Calculated properties

Formula; Space group; System; Method; Remark; Result; measured
ordered Ba0.5Sr0.5In2O4; P-31m, #162; -; SG4; -; lowest Γ-point phonon frequency excluding acoustic modes (imaginary reported as negative) -154.1 1/cm; -
magnesium iridium aluminum silicide (Mg4Ir8Al3Si); Pm-3m, #221; -; SevenNet-l3i5 (machine-learned potential); -; "Hill shear modulus 62.71 GPa; E_VRH 168.9 GPa; c11 234.6 GPa; c12 157.6 GPa; c44 86.94 GPa; VRH Poisson's ratio 0.346"; -
Li2MnSiSe4; I-42m, #121; biaxial ε_∥ = +2.25%, (001) plane; MS2; doubtful; hole conductivity effective mass (directional harmonic mean) 1.475 m0; -
Ni2MoS2Se4; P3m1, #156; -; rVV10; without LO-TO splitting; highest-frequency Γ mode without LO–TO splitting 417 1/cm; -
Co-Ni-Cu-Al compound Co2NiCuAl4; Pmm2, #25; -; EAM (force field); -; atomic volume 13.3 A^3/atom; -
CBrN; Imm2; -; DFT-LDA; -; hole conductivity effective mass (directional harmonic mean) 1.271 m0; -
Co-Ni-Al compound Co2NiAl; Fm-3m, #225; -0.8% uniaxial strain parallel to [111]; BEEF-vdW; -; calculated band gap E_g 0.00 eV; -
ordered AlP0.5As0.5; P4/mmm, #123; -; r2SCAN+D3(BJ); -; formation enthalpy -0.32 eV/atom; -
TiRuRhAl; F-43m; +2.4% biaxial strain in the (110) plane; GGA-PBEsol; -; "density of states within about 0.2 eV of the Fermi energy 0.086 states/eV per atom; E_strain 19.53 meV/atom; average of the two in-plane principal stresses (tension taken as positive) 9.092 GPa"; -
gold nickel fluoride (AuNiF6); R-3, #148; -; GGA-PBEsol; -; total magnetic moment per atom 0.13 μ_B/atom; -
Ga2AlPAs2; Imm2, #44; -; HSE06@PBE; -; calculated minimum direct band gap 1.955 eV; -
nickel antimonide (Ni3Sb); P6_3/mmc, #194; at 10 GPa; HSE; -; calculated band gap E_g 0.00 eV; -
barium strontium thallium oxide (Ba2SrTlO); P4/mmm, #123; -; r²SCAN; -; formation enthalpy -1.39 eV/atom; -
lutetium bismuth oxide (LuBiO4); P2_1/c, #14; -; r2SCAN+D3(BJ); -; atomic volume 12.9 A^3/atom; -
V-Ru-Co compound V5Ru4Co; P4/mmm, #123; biaxial ε_∥ = -1.5%, (001) plane; PET-OMat-S (machine-learned potential); -; "E_strain 3.603 meV/atom; average of the two in-plane principal stresses (tension taken as positive) -2.824 GPa"; -
cuprous telluride; Cmcm, #63; -; DFT-LDA; -; calculated band gap E_g 0.00 eV; Cu2Te (phase not stated): optical gap 1.04 eV (approximate value, optical)
Fe-Mn-Ni compound Fe2MnNi; Fm-3m, #225; -; GGA-PBEsol; -; formation enthalpy 0.17 eV/atom; -
Ni4PtAl3; P4/mmm; -; HSE; -; calculated band gap E_g 0.00 eV; -
Y-Pd-Cd compound Y3Pd2Cd4; C2/m, #12; -; GGA-PBEsol; -; formation enthalpy -0.53 eV/atom; -
copper aluminum telluride; Fdd2, #43; -; HSE; -; atomic volume 27.6 A^3/atom; -
Ca-Li-Ga compound CaLiGa3; I-4m2, #119; -; GGA-PBEsol; -; atomic volume 19.0 A^3/atom; -
omega-phase titanium; -; -; PET-OMat-S (machine-learned potential); -; atomic volume 17.1 A^3/atom; Ti (P63/mmc): volume 17.64 Å³/atom (diffraction)
Ti2SiPTe2; P-4m2; -; HSE06+D3(BJ); -; atomic volume 18.3 A^3/atom; -
B2 cobalt monosilicide; -; -1% uniaxial strain parallel to [111]; PBEsol+SOC; -; total magnetic moment per atom 0.24 μ_B/atom; -